Simulation summary

With HSE, we obtain for Lu2Te3 [Fddd, orthorhombic] a theoretical band gap of 1.2 eV.

Calculations on Cd3Te2S [Cc] with G0W0 with spin-orbit coupling yield a theoretical band gap of 1.5 eV.

Calculations on K2Cu2ThS4 [C2/m] with HSE yield a theoretical band gap of 2.1 eV. In experiments on K2Cu2ThS4 (C2/m), the band gap is 2.17 eV (optical measurement).

Calculations on HfSnO4 [Pmma] with HSE yield a theoretical band gap of 3.6 eV.

With DD-r2SCANH with spin-orbit coupling, we obtain for Ba2ZnO3 [C2/c, monoclinic] a theoretical band gap of 5.5 eV.

Calculations on Ba3CdTa2O9 [P-3m1, trigonal] with DD-r2SCANH with spin-orbit coupling yield a theoretical band gap of 5.9 eV.

With DD-RSH-CAM with spin-orbit coupling, we obtain for Zn3BeS4 [I-42m, tetragonal] a theoretical band gap of 4.7 eV.

Calculations on Ge2Te3 [R-3] with rev-vdW-DF2 yield a theoretical band gap of 0.2 eV.